Within DFT-r2SCAN, MgNbF6 (Fm-3m) is found to have a volume of 15.5 Å^3/atom.
LuSF (Cmcm) was studied in DFT-PBE, where its volume equals 19.8 Å^3/atom. As measured, LuSF (R-3m) has a volume of 18.72 Å³/atom (diffraction).
LiLa2FeO6 (R-3) was studied in DFT-HSE06, where its volume equals 11.2 Å^3/atom.
Within DFT-PBE, Cr3Fe5Ge3 (P3m1) is found to have a volume of 12.2 Å^3/atom.
NaZnP (P63/mmc) was studied in DFT-HSE06, where its volume equals 20.3 Å^3/atom.
Within r2SCAN+U, rhombohedral perovskite LaCoO3 is found to have a volume of 11.6 Å^3/atom. In the lab, LaCoO3 (Pm-3m) shows a volume of 11.15 Å³/atom (diffraction).
SnSe (Cmc21) was studied in vdW-DF-cx, where its volume equals 26.1 Å^3/atom. In experiments on SnSe (Fm-3m), the volume is 27.27 Å³/atom (diffraction).
La4O4Se3 (Amm2) was studied in HSE06+D3, where its volume equals 20.2 Å^3/atom. Measurements on it find a volume of 21.19 Å³/atom (diffraction).
Tl3PbSBr3 (R3m) was studied in optB88-vdW, where its volume equals 32.3 Å^3/atom.
Ba2Mn3CoAs4 (P42/nnm) was studied in DFT-r2SCAN, where its volume equals 22.8 Å^3/atom.
Cs4CrS4 (R3c) was studied in DFT-PBE, where its volume equals 42.4 Å^3/atom.
Within r2SCAN+rVV10, Mn2Rh3Ge (P-3m1) is found to have a volume of 13.6 Å^3/atom.
U4BeBN2 (R3m) was studied in DFT-r2SCAN, where its volume equals 14.6 Å^3/atom.
Within DFT-r2SCAN, Ba3Pb3V4O16 (R-3m) is found to have a volume of 15.2 Å^3/atom.
Within DFT-r2SCAN, ScMn2 (Cmcm) is found to have a volume of 16.7 Å^3/atom.
Within DFT-r2SCAN, Fe2MnSb (Fm-3m) is found to have a volume of 14.2 Å^3/atom.
Ta2OsIrGe2 (P-4m2) was studied in DFT-PBE, where its volume equals 18.3 Å^3/atom.
CsNiO2 (I4/mcm) was studied in DFT-r2SCAN, where its volume equals 17.1 Å^3/atom.
FeTaSe3 (P21/m) was studied in r2SCAN+rVV10, where its volume equals 21.9 Å^3/atom.
MnI2 (P42/nmc) was studied in r2SCAN+U+rVV10, where its volume equals 38.8 Å^3/atom.
MnCrTeSeBr (Pnma) was studied in DFT-r2SCAN, where its volume equals 24.9 Å^3/atom.
(C4H4N2)(Br2) (Immm) was studied in r2SCAN+D4, where its volume equals 15.1 Å^3/atom.
Within DFT-HSE06, Li3CaCuN2 (Imma) is found to have a volume of 12.7 Å^3/atom.
Cs19K5Sn24 (F-43m) was studied in DFT-r2SCAN, where its volume equals 53.8 Å^3/atom.
Within DFT-r2SCAN, CoMnS2 (Pmc21) is found to have a volume of 19.6 Å^3/atom.
KAu3S2 (P-3m1) was studied in HSEsol, where its volume equals 26.6 Å^3/atom.
Within DFT-r2SCAN, Ni2In-type MnCoSi is found to have a volume of 11.8 Å^3/atom. In the lab, MnCoSi (Pnma) shows a volume of 12.27 Å³/atom (diffraction).
VP2O7 (Ama2) was studied in DFT-PBE, where its volume equals 10.4 Å^3/atom. As measured, VP2O7 (P21) has a volume of 12.38 Å³/atom (diffraction).
Within DFT-r2SCAN, MgMn3As2 (P4/nmm) is found to have a volume of 16.6 Å^3/atom.
Within r2SCAN+rVV10, La2NCl3 (Ibam) is found to have a volume of 24.2 Å^3/atom.
Sm2Pt2Ag (P4/mbm) was studied in DFT-PBE, where its volume equals 22.9 Å^3/atom.
Within DFT-r2SCAN, CsCl-type LiAg (Pm-3m) is found to have a volume of 15.5 Å^3/atom. Experimentally, LiAg (Pm-3m) has a volume of 15.90 Å³/atom (diffraction).